First-principles data

Compound	Symmetry	Case	Method	Result	measured
W₂B (ditungsten boride)	Pbcn, no. 60	-	AM05	volume 12.8 Å³ per atom	W2B (I4/mcm): volume 12.26 Å³/atom (diffraction)
TaWAl6	P4/mmm	-	r2SCAN+SOC	volume 15.3 Å³ per atom	-
AuSn2	Pbca	-1.5% biaxial strain in the (001) plane	SCAN	theoretical band gap 0.00 eV	unstrained AuSn2 (Pbca): band gap 0 eV (a metal, no gap)
AuBiH₄	Cmmm, no. 65	at 4.5 GPa	PBE+D3(BJ)	density of states within about 0.2 eV of the Fermi level 0.215 states/eV per atom	-
C14 Mn₂Ta	-	-	revTPSS	energy of formation -0.23 eV per atom	formation enthalpy -43 kJ/mol (give or take 0.026, by direct synthesis calorimetry)
Ag₂CoSn	Pm, no. 6	-	PBEsol	net moment 0.34 μB per atom	-
ordered Ga₀.₇₅Al₀.₂₅N	Cm, no. 8	+3% uniaxial strain along [001]	PBEsol	hole mass (harmonic mean over directions) 0.553 m_e; energy relative to the unstrained cell 8.993 meV/atom; uniaxial stress, positive in tension 8.780 GPa	-
S₃Sb₄SeTe₂	-	sheet, +1.2% uniaxial strain in its plane, at right angles to a shortest lattice vector	HSE06@PBE	theoretical smallest direct gap 1.457 eV	-